Simulation summary

Task: estimate the r²SCAN result for KAlH4 in I4_1/a, no. 88.
Answer: volume per atom 15 Å³/atom
In the lab, KAlH4 (I41/a) shows a volume of 15.62 Å³/atom (diffraction).

Q: What does r²SCAN give for MgRuSi in Pnma, no. 62?
A: The volume per atom is 15 Å³/atom.

Q: What does GGA-PBE give for KPO2F2 in P2_1/m, no. 11?
A: The volume per atom is 18 Å³/atom.
When KPO2F2 (Pnma) is measured, the volume is 15.87 Å³/atom (diffraction).

Q: What does r²SCAN give for LuTiSn in I4/mmm, no. 139 (spin-restricted)?
A: The volume per atom is 23 Å³/atom.

Task: estimate the r²SCAN result for Ti3VC2N2 in R-3m, no. 166.
Answer: volume per atom 9 Å³/atom

Task: estimate the r²SCAN result for L12 MnPt3.
Answer: volume per atom 15 Å³/atom
In experiments on it, the volume is 14.83 Å³/atom (diffraction).

Q: What does r²SCAN give for W2Fe3Si in P63/mmc?
A: The volume per atom is 13 Å³/atom.

Task: estimate the r²SCAN+rVV10 result for MoHg2P2S2 in P3m1.
Answer: volume per atom 21 Å³/atom

Q: What does r²SCAN+D4 give for S2O3Cl4 in P-1, no. 2?
A: The volume per atom is 21 Å³/atom.

Q: What does r²SCAN give for BaZn3SnN4 in Cm, no. 8?
A: The volume per atom is 14 Å³/atom.

Task: estimate the r²SCAN+rVV10 result for CsCd2Se3 in C2, no. 5.
Answer: volume per atom 33 Å³/atom

Q: What does r²SCAN give for BeGaAsTe in Pmn2_1, no. 31?
A: The volume per atom is 23 Å³/atom.

Q: What does HSE06 give for NaCaYF6 in P3?
A: The volume per atom is 12 Å³/atom.

Q: What does r²SCAN+rVV10 give for CaTl2Pb2 in Cmmm, no. 65?
A: The volume per atom is 29 Å³/atom.

Task: estimate the r²SCAN result for rhombohedral LaMnO3.
Answer: volume per atom 12 Å³/atom
Measurements on it find a volume of 11.60 Å³/atom (diffraction).

Q: What does r²SCAN give for CaBe2O3 in Aea2, no. 41?
A: The volume per atom is 9 Å³/atom.